Simulation summary

TASK predicts that 8H-SiC (P63mc) (-1.6% biaxial strain in the (11-20) plane) has a calculated band gap of 2.2 eV. In experiments on unstrained SiC (8H, P63mc), the band gap is 2.86 eV (indirect, exciton gap).
DFT (PBEsol) gives monoclinic RbAlP (C2/m) (on the lattice of RbInP) an elastic Debye temperature of 215.5 K.
LDA (VWN) gives trigonal VW$_{4}$S$_{6}$Se$_{4}$ (P3m1) a net moment of 0.0 μB/atom.
MACE-MPA-0 (machine-learned potential) predicts that Ba2Lu2O5 (C2/m) has a volume of 18 Å³/atom.
r2SCAN+D3(BJ) predicts that W4Te7S (Pm) (+1.5% biaxial strain in the (001) plane) has a lattice constant a of 6.257 Å, a lattice constant b of 3.506 Å, a lattice constant c of 13.95 Å, a density of 9.014 g/cm³, a mean distance to the nearest neighbour of 2.697 Å and a shortest distance from W to its first shell of neighbours of 2.518 Å.
r2SCAN+D3(BJ)-ATM predicts that tetragonal PdAu$_{6}$Sn (I4/mmm) has a density of states within about 0.2 eV of the Fermi level of 0.248 states/eV per atom.
r2SCAN meta-GGA predicts that La2S2Te (Immm) has a volume of 36 Å³/atom.
EAM (force field) predicts that Pt5Ni4 (C2/m) has a lowest optical phonon at the zone centre (negative if imaginary) of 61.76 cm⁻¹.
DFT (PBEsol) predicts that monoclinic ThZrTiO$_{6}$ (Cm) (-1.6% uniaxial strain along [100]) has a hole mass (harmonic mean over directions) of 1.537 m_e, an energy relative to the unstrained cell of 1.654 meV/atom and a uniaxial stress, positive in tension of -2.358 GPa.
DFT (PBEsol) predicts that orthorhombic Mo$_{3}$RuCN (Imm2) (+1% uniaxial strain along [100]) has a volume of 12 Å³/atom.
r2SCAN meta-GGA predicts that C54 TiGe2 (Fddd) (-3% uniaxial strain along [010]) has a volume of 15 Å³/atom. Measurements on unstrained TiGe2 (Fddd) find a volume of 15.97 Å³/atom (diffraction).
AM05 gives monoclinic FeMnS$_{3}$ (P2$_{1}$/m) a calculated band gap of 0.0 eV.
r2SCAN meta-GGA gives tetragonal Mn$_{3}$Co$_{4}$Si (P4/mmm) a net moment of 1.7 μB/atom.
r2SCAN+SOC gives rhombohedral TiGaBr$_{6}$ (R$\bar{3}$) a density of states within about 0.2 eV of the Fermi level of 0.295 states/eV per atom.
HSE06 hybrid DFT predicts that orthorhombic ordered SnS$_{0.75}$Te$_{0.25}$ (Cmmm) (at 4 GPa) has a calculated band gap of 0.0 eV.
TASK gives triclinic MgGa$_{2}$SSe$_{3}$ (P1) a hole mass (harmonic mean over directions) of 0.749 m_e.